DFT results

formula & space group & case & experiment & method & remark & result \\
\hline
CoPd & P3m1 & - & - & EAM (force field) & - & average volume per atom 13.2 A^3/atom \\
Ba2ZrTiO6 & P4/mmm & -3% biaxial strain in the (110) plane & - & GGA-PBE & doubtful & harmonic average of the effective mass of holes over crystal directions 1.287 m_0 \\
ZrNBr & - & 2D sheet, biaxial in-plane strain ε = -1% & - & TPSS & - & ionization potential (IP) 6.25 eV \\
SnZnSi$_2$O$_6$ & C2/c & biaxially strained by +0.75% in the (100) plane & - & HSE06@PBE & - & calculated E$_g$ 4.23 eV \\
MgZn$_3$O$_4$ & Amm2 & -1.6% axial strain in the [010] direction & - & GGA-PBEsol & - & elastic strain energy 1.157 meV per atom; uniaxial tensile stress (negative in compression) -1.859 GPa \\
Cs2PbGeI6 & P4/mmm & - & - & GGA-PBE & - & cell parameter a 6.240 Å; cell length c 12.40 Å; mass density 4.494 g/cm3; mean NN distance 3.307 Å \\
zincblende HgTe & - & - & volume = 33.85 Å³/atom (diffraction) & Stillinger-Weber (force field) & - & average volume per atom 33.7 A^3/atom \\
CuAgNiGa & F$\bar{4}$3m & - & - & GGA-PBEsol & - & average DOS within approximately ±0.2 eV of the Fermi level 0.442 states/eV per atom; average Fermi velocity 7.770 10⁵ m/s \\
MnNiSe$_2$ & P$\bar{3}$m1 & pressure: 2.5 GPa & - & GGA-PBEsol & - & magnetic moment 0.77 μB per atom \\
Ni$_2$Cu$_3$Al$_3$ & P$\bar{6}$m2 & - & - & GGA-PBEsol & - & average DOS within approximately ±0.2 eV of the Fermi level 0.480 states/eV per atom \\
YScSi2O7 & C2 & - & - & GGA-PBE & - & calculated E$_g$ 4.81 eV \\
MgCd$_5$S$_3$Te$_3$ & Pm & biaxially strained by +3.6% in the (001) plane & - & GGA-PBE & - & calculated E$_g$ 0.61 eV \\
Zr2Nb3C2N3 & R3m & - & - & PET-OMat-S (machine-learned potential) & - & bulk modulus B 254 GPa \\
In$_2$GaAlSb$_4$ & Pm & - & - & GGA-PBEsol & - & average volume per atom 31.7 A^3/atom \\
calcite-type FeBO$_3$ & - & - & - & PBE+U & - & magnetic moment 0.00 μB per atom \\
HgSTe4 & Pmmn & - & - & GGA-PBEsol & - & calculated E$_g$ 0.00 eV \\
Sb2Te3 & C2/m & - & Sb2Te3 (R-3m): volume = 31.97 Å³/atom (302 K, diffraction) & rev-vdW-DF2 & - & average volume per atom 32.4 A^3/atom \\
CdHg$_2$ZnTe$_4$ & Pmm2 & -1.2% axial strain in the [001] direction & - & r²SCAN & - & first-shell Hg bond distance (max.) 2.841 Å; mean lateral strain ε$_{lat}$ 0.461 % \\
CoAgAl$_2$ & P4/mmm & biaxially strained by -2.4% in the (001) plane & - & GGA-PBEsol & - & cell parameter a 2.786 Å; cell length c 6.953 Å; mass density 6.793 g/cm3; mean NN distance 2.523 Å; shortest Ag–neighbor distance in the first coordination shell 2.786 Å; first-shell Ag bond distance (max.) 2.839 Å \\
SnSe$_2$ & P4$_2$/mnm & - & - & GGA-PBE & - & frequency of the lowest Γ-point optical mode (negative values denote imaginary frequencies) -69.64 cm^-1 \\
Ge$_3$Bi$_2$Te$_6$ & R3m & biaxially strained by +0.5% in the (0001) plane & unstrained Ge3Bi2Te6 (R3m): volume = 28.37 Å³/atom (diffraction) & r2SCAN+rVV10 & - & average volume per atom 30.7 A^3/atom \\
AuTeI & P21/c & - & volume = 32.36 Å³/atom (diffraction) & r2SCAN+D3(BJ) & - & average volume per atom 33.0 A^3/atom \\
Fe2PBr & P4mm & spins alternating (100) planes & - & PBE+D3(BJ) & - & average volume per atom 17.5 A^3/atom \\
GaAl$_4$Sb$_5$ & R3m & - & - & PET-OMat-S (machine-learned potential) & - & bulk modulus B 48 GPa \\